Task: estimate the PBE+D3(BJ) result for WReS3Se (P3m1).
Answer: calculated density 8.482 g/cm³, mean distance to the closest neighbouring atom 2.420 Å, lattice parameter a 3.175 Å, c lattice constant 24.45 Å and average nearest-neighbor distance at the 6-coordinate W site 2.439 Å

Q: What does PBEsol give for TiSiO4 (Cmmm, no. 65) (under biaxial strain of +3% in the (001) plane)?
A: The volume is 9.5 A^3/atom.

Task: estimate the PBEsol result for CuAl3 (I4/mmm).
Answer: density of states within about 0.2 eV of the Fermi energy 0.338 states/eV per atom, Fermi velocity averaged over the Fermi surface 12.70 10⁵ m/s, ħω_p (directional average) 10.44 eV, in-plane Drude plasma frequency 10.63 eV, c-axis Drude plasma frequency 10.04 eV and product of resistivity and electron mean free path, averaged over directions 6.199 10⁻¹⁶ Ω m²

Task: estimate the r²SCAN result for HfNbAlC (P63mc, no. 186).
Answer: volume 15.4 A^3/atom

Q: What does PBEsol give for BaMgGe (F-43m, no. 216)?
A: The ΔE_f is -0.36 eV/atom.

Task: estimate the PBEsol result for HfZr2TiO8 (P-42m) (at 2.5 GPa).
Answer: lattice parameter a 5.020 Å, c lattice constant 5.032 Å, calculated density 7.030 g/cm³, mean distance to the closest neighbouring atom 1.988 Å, shortest Zr–neighbor distance in the first coordination shell 2.077 Å and longest Zr bond length in the first coordination shell 2.312 Å

Q: What does GW (G0W0@PBE) give for cubic SrTiO3 (Pm-3m) (+1.5% biaxial strain in the (001) plane, other dimensions held)?
A: The calculated E_g (direct) is 3.448 eV.
Experiment gives unstrained SrTiO3 (cubic perovskite, Pm-3m) a smallest direct gap of 3.75 eV (Γ-Γ).

Q: What does PBEsol give for MgZnBi4O12 (Pm)?
A: The volume is 13.3 A^3/atom.

Task: estimate the PBE result for Cd3Hg2Te5 (R3m, no. 160) (+2% biaxial strain in (100), no Poisson relaxation).
Answer: strain energy E_s 6.228 meV/atom and average of the two in-plane principal stresses (tension taken as positive) 1.440 GPa

Q: What does GFN1-xTB (tight binding) give for Chevrel-phase NaMo6Se8 (2 GPa)?
A: The volume is 19.5 A^3/atom.
When NaMo6Se8 (R-3) at ambient pressure is measured, the volume is 20.66 Å³/atom (300 K, diffraction).

Q: What does PBEsol give for GeSi15 (P3m1, no. 156) ([0001]–[11-20] shear strain: +1.2%)?
A: The calculated band gap E_g is 0.24 eV.

Q: What does EAM (force field) give for FePdNi (Imm2, no. 44) (uniaxially strained by -3% along [010])?
A: The strain energy E_s is 1.278 meV/atom and the uniaxial stress σ (positive in tension) is -0.890 GPa.

Q: What does PET-OMat-S (machine-learned potential) give for Ga3Al3As5Sb (P3m1, no. 156)?
A: The C44 is 33.73 GPa, the Poisson's ratio (Hill) is 0.241, the empirically estimated Vickers hardness is 5.721 GPa, the polycrystalline P-wave velocity is 5.016 km/s, the polycrystalline shear wave velocity is 2.929 km/s and the elastic Debye temperature θ_D is 332.3 K.

Q: What does PBE+D3(BJ) give for Mo3ReS8 (Imm2, no. 44)?
A: The lattice parameter a is 3.133 Å, the unit cell dimension b is 24.10 Å, the c lattice constant is 5.454 Å, the calculated density is 5.891 g/cm³, the mean distance to the closest neighbouring atom is 2.392 Å and the shortest Mo–neighbor distance in the first coordination shell is 2.397 Å.

Q: What does TPSS give for a 2D slab of NiBr2?
A: The magnetic moment is 0.67 μB per atom.

Q: What does Tersoff (force field) give for SiO2 (C2/c, no. 15) (+1.6% biaxial strain in (010), no Poisson relaxation)?
A: The strain energy E_s is 3.443 meV/atom and the average of the two in-plane principal stresses (tension taken as positive) is 2.163 GPa.

Task: estimate the r2SCAN+D3(BJ) result for Mo4S7Se (Cm, no. 8) (under biaxial strain of +1.6% in the (100) plane).
Answer: strain energy E_s 7.589 meV/atom and average of the two in-plane principal stresses (tension taken as positive) 4.267 GPa

Q: What does PBEsol give for LiAg3H4F8 (R-3m, no. 166) (6 GPa)?
A: The lattice parameter a is 6.653 Å, the calculated density is 4.580 g/cm³, the mean distance to the closest neighbouring atom is 1.399 Å, the shortest H–neighbor distance in the first coordination shell is 1.107 Å, the longest H bond length in the first coordination shell is 1.140 Å and the change in cell volume is -10.81 %.

Task: estimate the SevenNet-l3i5 (machine-learned potential) result for Fe6CoPt (P4/mmm) (remark: without LO-TO splitting).
Answer: maximum zone-center phonon frequency (no LO-TO splitting) 285 cm-1

Task: estimate the r²SCAN result for Cs2MoNaF6 (Fm-3m, no. 225).
Answer: G_Hill 21.77 GPa, VRH-averaged elastic modulus E 55.66 GPa, C11 68.62 GPa, C12 28.56 GPa, C44 23.01 GPa and maximum local spin moment 1.720 Bohr magnetons

Q: What does r²SCAN give for SnGe6C (P3m1, no. 156) (+3% [0001] uniaxial strain, lateral dimensions fixed)?
A: The density of states within about 0.2 eV of the Fermi energy is 0.049 states/eV per atom, the strain energy E_s is 10.29 meV/atom and the uniaxial stress σ (positive in tension) is 5.180 GPa.

Task: estimate the PBEsol result for AgNaS (Cmcm, no. 63).
Answer: hole effective mass m_h* harmonically averaged over directions 0.461 m₀

Q: What does PBEsol give for GeSiO4 (P21, no. 4) (under biaxial strain of -0.5% in the (001) plane)?
A: The strain energy E_s is 0.102 meV/atom and the average of the two in-plane principal stresses (tension taken as positive) is -0.238 GPa.

Task: estimate the PBE result for AlBN2 (P3m1, no. 156) (under biaxial strain of +4.5% in the (0001) plane).
Answer: calculated E_g (direct) 4.070 eV

Task: estimate the PBEsol result for W2MoSi6 (C222, no. 21) (under biaxial strain of +2.4% in the (001) plane).
Answer: calculated band gap E_g 0.00 eV

Task: estimate the PET-OMat-S (machine-learned potential) result for GdPd2P2 (I4/mmm) (on the lattice of CaPd2P2).
Answer: softest optical mode frequency at q = 0 (negative if unstable) 66.31 cm-1

Q: What does PET-OMat-S (machine-learned potential) give for TiRu2NbO8 (Cmmm, no. 65)?
A: The G_Hill is 82.91 GPa, the VRH-averaged elastic modulus E is 220.3 GPa, the Poisson's ratio (Hill) is 0.329, the polycrystalline P-wave velocity is 7.469 km/s, the polycrystalline shear wave velocity is 3.775 km/s and the elastic Debye temperature θ_D is 563.1 K.

Task: estimate the SevenNet-0 (machine-learned potential) result for Ta2GeSi3 (C2, no. 5).
Answer: G_Hill 61.54 GPa and VRH-averaged elastic modulus E 163.7 GPa

Task: estimate the PBE result for half-Heusler HfPtGe (F-43m, no. 216).
Answer: volume 19.7 A^3/atom

Q: What does MACE-MPA-0 (machine-learned potential) give for YAuSb2 (P4/nmm, no. 129)?
A: The ΔE_f is -0.65 eV/atom.

Q: What does PBEsol give for marcasite-type FeP2?
A: The G_Hill is 166.9 GPa, the VRH-averaged elastic modulus E is 392.2 GPa, the Poisson's ratio (Hill) is 0.175, the polycrystalline P-wave velocity is 8.935 km/s and the polycrystalline shear wave velocity is 5.607 km/s.

Q: What does LDA give for TaW (R-3m, no. 166)?
A: The volume is 16.7 A^3/atom.